DFT results

1. Ca4GeAs (P4/mmm): r²SCAN electronic density of states near the Fermi level (within about 0.2 eV) 0.408 states/eV per atom, polarization-averaged intraband plasma energy 2.626 eV, ωp (basal plane) 2.525 eV, intraband plasma energy for polarisation parallel to the c axis 2.818 eV, bulk resistivity × MFP, directional mean 30.69 10⁻¹⁶ Ω m², product of resistivity and electron mean free path in the ab plane 33.58 10⁻¹⁶ Ω m²
2. HfCuAl (P4/nmm), cell parameters taken from HfCuSn: PBEsol (remark: doubtful: two programs disagree under PBEsol) c-axis resistivity–mean free path product 27.61 10⁻¹⁶ Ω m²
3. ordered ReS1.2Se0.8 (Cm): rVV10 ΔEf -0.3 eV/atom
4. ordered GaSb0.5As0.5 (Cm): r²SCAN ρ_calc 5.424 g/cm^3, average nearest-neighbour interatomic distance 2.514 angstrom, unit-cell parameter a 15.48 angstrom, unit cell dimension b 4.162 angstrom, unit cell dimension c 7.205 angstrom, conventional unit-cell parameter β 117.6 deg
5. Ba2ScO3 (Immm), -0.75% [001] uniaxial strain: MACE-MPA-0 (machine-learned potential) minimum optical phonon frequency ω_min at the Γ point (imaginary modes negative) 68.92 cm⁻¹
6. Ca3SnPb2Te6 (C2/m): PBEsol hole effective mass mh* harmonically averaged over directions 0.098 mₑ, Voigt–Reuss–Hill shear modulus 24.42 GPa, aggregate Young's modulus Y (VRH) 61.70 GPa, highest Γ-point phonon frequency of the simulation cell 160.8 cm⁻¹, energy relative to the composition-weighted average of CaSnTe2 and CaPbTe2 in their P4/mmm forms 0.233 meV atom⁻¹, Voigt-Reuss-Hill Poisson ratio ν_VRH 0.263
7. Li6SbAs (P4/mmm), 1 + 1 superlattice: WC conduction-band effective mass 0.34 mₑ
8. Zn5Se2Te3 (I-4m2): HSE06 conduction-band effective mass 0.12 mₑ
9. ScAlF6 (Fm-3m), cell parameters taken from YAlF6: HSE06 computed lowest direct bandgap 8.333 eV
10. ordered Hf0.5Zr0.5Se1.5Te0.5 (P3m1), -1.5% [1-100] uniaxial strain: SCAN electronic density of states near the Fermi level (within about 0.2 eV) 0.165 states/eV per atom
11. ordered Mg0.25Zn0.75S0.25Te0.5Se0.25 (Pmm2): PBEsol (remark: doubtful) εs 10
12. Cu2ZnSnSeTe3 (Cm): HSEsol (remark: doubtful) computed energy gap 0.6 eV
13. CdP2 (Pna21): r2SCAN+D3(BJ)-ATM one-third of the trace of the high-frequency dielectric tensor 8.759, mean long-wavelength refractive index 2.959; vs lab value: CdP2 (P43212): refractive index = 3.422 (single crystal, at 632.8 nm, in the basal plane, 293 K); CdP2 (tetragonal): electronic permittivity = 8.1 (single crystal, in the basal plane, 300 K, infrared reflectivity oscillator fit)
14. ordered K0.5Li1.5O (Pn-3m): HSE06 volume per atom 13 Å³/atom
15. InBiS4 (P2/c): rSCAN (remark: doubtful: the gap is so narrow that the bands may be inverted) conduction-band effective mass 0.27 mₑ
16. Ni3S (Cmcm): MACE-MPA-0 (machine-learned potential) (remark: doubtful: it relaxed to a cell whose proportions differ from the given one's by over 8%; without LO-TO splitting) ω_max(Γ) 392 cm⁻¹
17. ordered CdS0.5Se0.25Te0.25 (Cm): r²SCAN computed lowest direct bandgap 0.890 eV
18. BeTe (R-3m): PET-MAD-S 1.6+D3(BJ) (machine-learned potential) volume per atom 23 Å³/atom
19. hexagonal La2O3 (P-3m1), +1.5% [1-100] uniaxial strain: WC E(ε) − E(0) 1.211 meV atom⁻¹, σ (uniaxial, tension positive) 1.536 GPa
20. PbGaAlTe4 (P4/nbm): mTASK hole effective mass mh* harmonically averaged over directions 0.499 mₑ
21. GaN (R3m), -0.8% equibiaxial strain in (0001): PBEsol minimum optical phonon frequency ω_min at the Γ point (imaginary modes negative) 86.49 cm⁻¹, one-third of the trace of the high-frequency dielectric tensor 5.913, mean long-wavelength refractive index 2.432, optical birefringence (extraordinary minus ordinary) 0.032; vs lab value: unstrained GaN (hexagonal, P63mc): electronic permittivity = 5.35 (298 K); unstrained GaN (wurtzite, P63mc): refractive index = 2.33 (visible range)
22. PbGe5 (P3m1): r²SCAN volume per atom 26 Å³/atom
23. GeHfO4 (C2221): SevenNet-l3i5 (machine-learned potential) ΔEf -2.5 eV/atom
24. CaPdH6 (R-3m): HSE06 volume per atom 9 Å³/atom
25. Si6CSn2Ge3 (C2), -1.6% equibiaxial strain in (001): SevenNet-0 (machine-learned potential) volume per atom 21 Å³/atom
26. SiO2 (Ibam), -3.6% [100] uniaxial strain: r²SCAN εs 5; vs lab value: unstrained SiO2 (amorphous, quartz glass): static permittivity = 3.8
27. Ni3Sn (I4/mmm): PBEsol volume per atom 12 Å³/atom; vs lab value: Ni3Sn (Fm-3m): volume = 13.37 Å³/atom (diffraction)
28. BaSe3 (P4/mbm): PBEsol K0 48 GPa
29. wolframite-type ScNbO4, +3% equibiaxial strain in (001): PBEsol εs 28
30. ordered Mg0.25Cd0.75S0.5Te0.5 (P3m1): PBEsol minimum optical phonon frequency ω_min at the Γ point (imaginary modes negative) 24.54 cm⁻¹
31. CaMn2P2 (P-3m1), +0.75% [0001] uniaxial strain: PBEsol minimum optical phonon frequency ω_min at the Γ point (imaginary modes negative) 155.3 cm⁻¹
32. ordered AgTe0.25S1.75 (P1), +3.6% equibiaxial strain in (001): r²SCAN distance from Te to its farthest first-shell neighbor 2.415 angstrom, strain perpendicular to the (001) plane -3.011 %